DFT results

DFT-PBEsol run on SnGe7Si2 in R3m finished: formation energy from the elements = 0.0 eV per atom
DFT-PBEsol run on Cd3SSe2 in P3m1 finished: calculated widest band gap in the vicinity of the Fermi level = 0.560 eV, calculated energy of the lowest unoccupied state relative to the highest occupied state = 0.560 eV
DFT-r2SCAN run on Ga₂Cu₂Se₃S in I4/mmm (remark: doubtful: the cell and its end members may not have kept one structure) finished: mixing energy relative to CuGaSe₂ and CuGaS₂ in the P4/mmm structure = 4.333 meV atom⁻¹
DFT-HSE06 run on In₃P₂As in P3m1, Si replacing P (Si_{P}) (site 2 of 2), 1-in-8 replacement (remark: doubtful) finished: total spin moment ms of the cell = 0.000 μ_B, largest atomic spin magnetic moment = 0.000 μ_B
DFT-PBE run on Bi₂Te₃, neutral Te vacancy (V_{Te}) (3-fold site) in a sheet, 35-atom simulation cell finished: electron affinity (EA) = 4.3 eV
DFT-r2SCAN run on Ti₂SiGe in Pmn2₁, (1 0 0) facet, 7.3 Å thin film finished: surface energy γ = 1.7 J m⁻²
r2SCAN+rVV10 run on Ta₄HfC₅ in C2/m, P replacing C (P_{C}) (next to 6 Ta), 1-in-15 replacement (remark: doubtful: it includes the strain energy of another functional's geometry) finished: substitution energy E_sub = 1.8 eV
DFT-r2SCAN run on B4 MgO finished: average volume per atom = 12 A^3/atom; vs measured: MgO (Fm-3m): volume 9.35 Å³/atom (300 K, diffraction)
DFT (LDA) run on Ru5Si3 in Pbam, (100) surface, 13.0 Å film finished: calculated band gap = 0.0 eV
r2SCAN+D4 run on ZnHgTe₂ in R3m, (112̄0) facet, 8.9 Å thin film finished: electron affinity (EA) = 3.9 eV
DFT-PBEsol run on Ga₃ScO₆ in R3 finished: electron effective mass = 0.31 mₑ
DFT (LDA) run on Co, (0001) film, about 10 Å thick, with Cu for the outermost Co finished: work function Φ = 5.2 eV
rVV10 run on Ru2Cl3Br3 in Amm2, neutral Br vacancy (site 2 of 2), 32-atom cell (remark: doubtful: the average over energy may be far from the value at the Fermi level itself, and can even change the other way) finished: density of states N(E) averaged over approximately EF ± 0.4 eV = 0.632 states/eV per atom
DFT-PBE run on TiSiC₂ in P3m1, N replacing C (N_{C}) (site 3 of 6), with 16.7% nitrogen (remark: doubtful) finished: total spin moment ms of the cell = 0.000 μ_B, largest atomic spin magnetic moment = 0.000 μ_B
PET-OMAD-S (machine-learned potential) run on GeSb2Te4 in R-3m, neutral Te vacancy (next to 3 Sb and 3 Te), 28-atom cell, from the pure elements finished: ΔEf = 0.5 eV
DFT-PBE run on PdNiGe2 in Pmm2, (110) surface, 7.3 Å film (remark: doubtful) finished: density of states N(E) averaged over approximately EF ± 0.2 eV = 0.474 states/eV per atom